Simulation summary

## monoclinic Cd3 Mg3 S2 Se4 (Cm)
HSE12 results
calculated largest energy gap near the Fermi level: 3.038 eV
calculated gap between the highest occupied and lowest unoccupied levels: 3.038 eV

## orthorhombic calcium magnesium oxide (Ca₃MgO₄) (Pmmm), As_O center (site 2 of 3), 1 of 16 replaced
HSE06 results
calculated largest energy gap near the Fermi level: 2.172 eV
calculated gap between the highest occupied and lowest unoccupied levels: 1.219 eV
total spin magnetic moment of the cell: 1 Bohr magnetons
maximum site-projected spin moment: 0.478 Bohr magnetons

## orthorhombic yttrium gallium sulfide (Y₃GaS₆) (Cmc2₁), In_Ga center, 1 of 4 replaced
PBEsol results
calculated largest energy gap near the Fermi level: 1.925 eV
calculated gap between the highest occupied and lowest unoccupied levels: 1.925 eV
measured: undoped Y3GaS6 (Cmc21): band gap = 2.88 eV (powder, optical absorption edge)

## AgNCO (P21/m)
DD-r²SCANH results
calculated largest energy gap near the Fermi level: 3.897 eV
calculated gap between the highest occupied and lowest unoccupied levels: 3.897 eV

## rhombohedral BaTiO₃, Ge_O center, 1 of 21 replaced
HSE06 results
calculated largest energy gap near the Fermi level: 1.744 eV
calculated gap between the highest occupied and lowest unoccupied levels: 1.744 eV
total spin magnetic moment of the cell: 2 Bohr magnetons
maximum site-projected spin moment: 0.677 Bohr magnetons
measured: BaTiO3 (P4mm): band gap = 3.3 eV (n-type)

## rhenium telluride (ReTe₂), neutral Vac_Te center (site 1 of 4) in a sheet, 36-atom supercell
HSE06 results
calculated largest energy gap near the Fermi level: 0.863 eV
calculated gap between the highest occupied and lowest unoccupied levels: 0.863 eV

## tetragonal zinc iridium selenide (ZnIr₂Se₄) (I4₁/amd), Sb_Se center, 1 of 16 replaced
HSE06 results
calculated largest energy gap near the Fermi level: 0.998 eV
calculated gap between the highest occupied and lowest unoccupied levels: 0.000 eV

## tetragonal sodium gallium iodide (Na₃GaI₄) (I4/mmm)
r²SCAN-L results
calculated largest energy gap near the Fermi level: 2.374 eV
calculated gap between the highest occupied and lowest unoccupied levels: 2.374 eV

## triclinic Cu1 O7 Rb4 Si2 (P1̄)
DD-RSH-CAM results
calculated largest energy gap near the Fermi level: 6.831 eV
calculated gap between the highest occupied and lowest unoccupied levels: 6.831 eV
maximum site-projected spin moment: 0.837 Bohr magnetons

## monoclinic tin titanium oxide (SnTi₃O₇) (P2₁/m)
LDA results
calculated largest energy gap near the Fermi level: 1.397 eV
calculated gap between the highest occupied and lowest unoccupied levels: 1.397 eV

## CaTiF5 (C2/c), O substituting for F (site 1 of 3), 1 in 20
HISS results
calculated largest energy gap near the Fermi level: 3.192 eV
calculated gap between the highest occupied and lowest unoccupied levels: 1.809 eV
total spin magnetic moment of the cell: 3 Bohr magnetons
maximum site-projected spin moment: 0.769 Bohr magnetons

## monoclinic gallium aluminum nitride (Ga₆AlN₇) (Cm), neutral Nᵢ center, 28-atom supercell
HSE06 results
calculated largest energy gap near the Fermi level: 2.127 eV
calculated gap between the highest occupied and lowest unoccupied levels: 2.127 eV
total spin magnetic moment of the cell: 1 Bohr magnetons
maximum site-projected spin moment: 0.387 Bohr magnetons

## chalcopyrite CuGaSe₂
CAM-B3LYP results
calculated largest energy gap near the Fermi level: 3.869 eV
calculated gap between the highest occupied and lowest unoccupied levels: 3.869 eV
measured: band gap = 1.68 eV (chalcopyrite)

## Cu2ZnSnS3Se (P1), O substituting for S (site 2 of 3), 1 in 12
HISS results
remark: doubtful: the cell isn't fully relaxed
calculated largest energy gap near the Fermi level: 1.946 eV
calculated gap between the highest occupied and lowest unoccupied levels: 1.946 eV

## tetragonal strontium calcium titanium oxide (SrCaTi₂O₆) (I4̄2m), neutral Vac_Ti center, 40-atom supercell
r2SCAN results
calculated largest energy gap near the Fermi level: 2.038 eV
calculated gap between the highest occupied and lowest unoccupied levels: 0.000 eV

## tetragonal cadmium indium oxide (CdIn₂O₄) (I4₁/amd), Na_In center, 1 of 8 replaced
r²SCAN0 results
remark: doubtful
calculated largest energy gap near the Fermi level: 1.754 eV